Calculated properties

When LaRuCoSi2 (lanthanum ruthenium cobalt silicide) (space group I-4m2) is calculated with DFT-PBEsol (remark: without LO-TO splitting), the ω_max(Γ) is 425 cm-1.

When Ag2O (silver oxide) (space group P42/mnm) is calculated with DFT (r2SCAN), the mean atomic volume is 15.8 Å³ per atom. Experimentally, Ag2O (Pn-3m) has a volume of 17.50 Å³/atom (diffraction).

We ran SevenNet-0 (machine-learned potential) on KScBi2O6 (space group R3) and found that its c44 is 37.56 GPa, its Poisson's ratio (Voigt–Reuss–Hill average) is 0.315, its longitudinal acoustic velocity (polycrystalline average) is 4.602 km/s, its speed of sound (shear waves, polycrystal) is 2.392 km/s and its elastic Debye temperature θD is 319.8 K.

When Sr2CoZnO2S2 (space group P3m1) is calculated with PBE0, the mean atomic volume is 19.2 Å³ per atom.